DFT results

Crystal  Symmetry  Case  experiment  Method  Remark  Calculated band gap [eV]
MgGeBr6  -  2D slab  -  GLLB-SC  -  3.12
ZrSiC2  Cm  -  -  HSE06@PBE  -  0.93
bismuth vanadate  Cmmm  -  -  PBE  doubtful: the gap is so narrow that the bands may be crossed or inverted  0.05
MoNb  Pm-3m  -  -  r2SCAN  -  0.00
ordered WS1.5Se0.5  P-3m1  P-3m1-type order, 20% pairs of dissimilar atoms  -  GFN1-xTB (tight binding)  doubtful: it relaxed to a cell whose proportions differ from the given one's by over 8%  0.92
ordered Cd0.5Zn0.5S  P-4m2  uniaxial [100] strain of -4.5%  -  GW (G0W0@PBE)  -  2.04
SnTaS2Se2  -  2D slab, +1.6% in-plane biaxial strain  -  LDA  -  0.00
InNiLi2  F-43m  +1.2% isotropic strain within the (111) plane  -  PBEsol  -  0.00
WTiO4  I-4m2  -1.5% biaxial strain in the (001) plane  -  rSCAN  -  0.00
In3Sc4N7  C2/m  uniaxial [010] strain of +2%  -  HSE06  -  2.57
ordered Li2Si0.5Ge0.5O3  Cm  +2.4% [001] uniaxial strain, lateral dimensions fixed  -  HSE06@PBE  -  6.00
ordered Sn0.2Si0.8C  R3m  -2.4% [1-100] uniaxial strain, lateral dimensions fixed  -  PBEsol  -  0.24
cubic cesium lithium molybdate  -  -  optical gap 4.2 eV (single crystal, optical absorption edge)  PBE0@PBE  -  6.84
LiLaH2F2  R3m  at p = 8 GPa  -  PBE0@PBE  -  4.53
Al8MoTi3  Imm2  -  -  PBE  -  0.00
Ti2SrPbO6  P4mm  in the BaSrTi2O6 lattice  Pb0.5Sr0.5TiO3 (alloy): optical gap 3.55 eV (film)  PBE+U  -  2.18
H3AlO3  P212121  -  -  LDA  -  5.67
AgSbO2  P4mm  -  -  PBE0@PBE  doubtful: the step to a band edge, which was taken from another method's bands, may not hold here  2.35
Li6ZnS4  P63mc  -  -  PBE+U  -  3.22
MoSSe  P-6m2  +3% biaxial strain in the (0001) plane  MoSSe (Janus 1H monolayer, P3m1): optical gap 1.75 eV (monolayer, 77 K, photoluminescence)  HSE06@PBE  -  0.64
GeO2  P-3m1  -  GeO2 (rutile, P42/mnm): band gap 4.6 eV (single crystal, spectroscopic ellipsometry)  GW (G0W0@LDA)  -  5.19
4H-zinc sulfide  -  -1.5% isotropic strain within the (0001) plane  unstrained ZnS (4H, P63mc): band gap 3.85 eV  HSE06  -  3.22
ordered Ta0.75Nb0.25SSe  P3m1  -  -  r2SCAN  -  0.00
ordered AlP0.5As0.5  R3m  -  -  HSEsol  -  2.03